Simulation summary

Within r²SCAN, cubic calcium fluoride [Fm-3m] (biaxially strained by -0.5% in the (111) plane) is found to have a volume per atom of 13.3 Å3/atom. When unstrained CaF2 (Fm-3m) is measured, the volume is 13.59 Å³/atom (diffraction).